Computed values

- R-3m NaErS2(10-14) on Pnma SrZnO2(001), fit 3: r²SCAN+rVV10 with HSE06 band edges (remark: 4f levels left out) valence offset (film less substrate) 0.799 eV, conduction offset (film less substrate) 0.0820 eV
- CF on PdS2: HSE06 with r²SCAN's spin-orbit shift calculated lower sheet's gap 2.21 eV, calculated upper sheet's gap 4.91 eV
- cubic Fe3O4 (110)/cubic InP (110) interface: r²SCAN+rVV10 with HSE06 band edges (remark: this method failed a lab check: a barrier's change between two metals on one substrate) electron barrier 0.792 eV, hole barrier 0.590 eV
- face-centered cubic Au (111)/orthorhombic MgB7 (011), coincidence cell 3: r²SCAN+rVV10 (remark: this method failed a lab check: work of separation) work of separation 2.54 J/m²
- cubic InAs (110) with a pyrochlore Gd2Sn2O7 (110) overlayer: r²SCAN+rVV10 with HSE06 band edges (remark: 4f levels left out) valence offset (film less substrate) -2.46 eV, conduction offset (film less substrate) 1.81 eV
- Ca3AsN (Pnma): r2SCAN shear modulus 50 GPa, Young's modulus 119 GPa
- Pm-3m FeNi3(111) on R-3 MgTiO3(0001): r²SCAN+rVV10 (remark: this method failed a lab check: work of separation) work of separation 0.984 J/m²
- TiN on SiGe (110): r²SCAN with HSE06 band edges (remark: this method failed a lab check: a barrier's change between two nitrides or other such compounds on Si or Ge) electron barrier 0.675 eV, hole barrier 0.360 eV
- hexagonal Mg (0001)/trigonal SrZn2P2 (0001): r²SCAN+rVV10 (remark: this method failed a lab check: work of separation) work of separation 0.924 J/m²
- Ca6TiO8 (Fm-3m), (100) surface: r2SCAN surface energy 0.74 J/m²
- R-3m BaNiF6(11-20) on I-42d CuGaS2(101): r²SCAN+rVV10 with HSE06 band edges valence offset (film less substrate) -2.88 eV, conduction offset (film less substrate) -1.08 eV
- monoclinic Cu2GeSe3 (010) with an orthorhombic perovskite YScO3 (001) overlayer, coincidence cell 2: r²SCAN+rVV10 with HSE06 band edges valence offset (film less substrate) -2.57 eV, conduction offset (film less substrate) 3.25 eV
- tetragonal WSi2 (110)/cubic LuS (100): r²SCAN+rVV10 work of separation 2.13 J/m², shortest distance across 2.83 Å, contact potential 1.87 eV
- monoclinic B4C (010) with a rhombohedral Th3N4 (0001) overlayer: r²SCAN+rVV10 with HSE06 band edges valence offset (film less substrate) 0.0269 eV, conduction offset (film less substrate) -1.52 eV
- body-centered cubic Ta (110)/monoclinic Bi2Se3O10 (11-1): r²SCAN+rVV10 (remark: this method failed a lab check: work of separation) work of separation 5.60 J/m²
- Cd (0001)/ZrC (110) (rock salt type): r²SCAN+rVV10 spacing 2.30 Å
- GaAs/Zn0.5Hg0.5S heterojunction, (110) orientation, at the in-plane lattice constant of GaAs: HSE06+SOC hole barrier from the first layer into the second 1.02 eV, calculated first layer's gap 1.30 eV, calculated second layer's gap 1.57 eV
- Fe (110)/La2SiO5 (−101) (X1 oxyorthosilicate type): r²SCAN+rVV10 (remark: this method failed a lab check: a work of adhesion's change between two substrates) work of separation 1.29 J/m², work of adhesion (at most twice the metal's surface energy) 1.29 J/m², contact angle 123 degrees
- Fm-3m SrS(100) on I4/mmm Rb2HgO2(001): r²SCAN+rVV10 work of separation 0.542 J/m², shortest distance across 2.88 Å, interface dipole 2.86 eV
- tetragonal SnO2 (100)/orthorhombic KO (110): r²SCAN+rVV10 work of separation 0.718 J/m², shortest distance across 2.69 Å, interface dipole 3.06 eV
- rock-salt VC (Fm-3m): r2SCAN volume 8.9 Å³ per atom; vs experiment: volume = 9.14 Å³/atom (diffraction)
- Ti2AlN on InGaAs2 (001): r²SCAN with HSE06 band edges (remark: this method failed a lab check: a barrier's change between two contacts on one III–V crystal; this method failed a lab check: a barrier's change between two nitrides or other such compounds on Si or Ge) electron barrier -0.135 eV, hole barrier 0.654 eV
- face-centered cubic Pt (111)/trigonal GaAsO4 (0001), coincidence cell 2: r²SCAN+rVV10 shortest distance across 2.11 Å, interface dipole -0.497 eV
- hexagonal AlN (11-20)/monoclinic BiVO4 (010): r²SCAN+rVV10 work of separation 2.41 J/m², shortest distance across 1.80 Å, interface dipole -0.915 eV